hafnon (HfSiO4): calculated and measured properties

Highest zone-center phonon (calculated without LO-TO splitting). Measurements give 1018 cm⁻¹ (Raman spectroscopy) and 1022 cm⁻¹ (powder, Raman spectroscopy). Calculations give 1001 cm⁻¹ with PET-OMAD-S (machine-learned potential), 1055 cm⁻¹ with r²SCAN0, 999.8 cm⁻¹ with PET-MAD-S 1.6 (machine-learned potential), 978.9 cm⁻¹ with DFT (PBE), 1013 cm⁻¹ with vdW-DF-cx, 991 cm⁻¹ with PET-OMat-S (machine-learned potential), 965.7 cm⁻¹ with SevenNet-l3i5 (machine-learned potential), 1033 cm⁻¹ with r²SCAN+rVV10, 1034 cm⁻¹ with r²SCAN+D3(BJ), 1007 cm⁻¹ with PBEsol+SOC, 1026 cm⁻¹ with DFT (r2SCAN), 1030 cm⁻¹ with PBE0, 1017 cm⁻¹ with DFT (PBEsol) and 1030 cm⁻¹ with hybrid DFT (HSE06).

Thermal expansion at 300 K. Experiment gives 2.77 10⁻⁶/K (polycrystal, 298 K, high-temperature XRD). Calculations give 3 10⁻⁶/K with PBEsol, fully quasi-harmonic, 2.9 10⁻⁶/K with fully quasi-harmonic phonons in HSE06 (with r²SCAN's k-mesh correction), 2.8 10⁻⁶/K with DFT (r2SCAN), 2.9 10⁻⁶/K with first-order quasi-harmonic phonons in HSE06 (with r²SCAN's k-mesh correction), 2.641 10⁻⁶/K with PET-OMAD-S (machine-learned potential), 2.8 10⁻⁶/K with r²SCAN, quasi-harmonic to first order, 2.757 10⁻⁶/K with DFT (PBEsol) and 2.9 10⁻⁶/K with PBEsol, quasi-harmonic to first order.

Lattice thermal conductivity at 300 K. In the lab it is 13.3 W/(m K) (thermal conductivity, polycrystal, 97.6% dense, 303 K, laser flash and hot disk). Calculations give 21.33 W/(m K) with Boltzmann equation in PET-MAD, on a structure that the potential relaxed and DFT didn't, by the Boltzmann equation in a learned potential, 21 W/(m K) with PET-MAD-S 1.6 (machine-learned potential), 21.25 W/(m K) with PET-MAD-S 1.6+D3(BJ) (machine-learned potential), 18.35 W/(m K) with PET-OMat-S+D3(BJ) (machine-learned potential), 14.5 W/(m K) with Slack's formula on r²SCAN's elastic constants, 20.3 W/(m K) with Boltzmann equation in r²SCAN, 19.47 W/(m K) with DFT (PBEsol), 19.58 W/(m K) with PET-OMAD-S (machine-learned potential), 20.17 W/(m K) with DFT (r2SCAN), 19.97 W/(m K) with Boltzmann equation in the hybrid HSE06, 19.47 W/(m K) with Boltzmann equation in PBEsol, 19.96 W/(m K) with Boltzmann equation in the hybrid HSE06, by the Boltzmann equation in HSE06 and 17.33 W/(m K) with PET-OMat-S (machine-learned potential).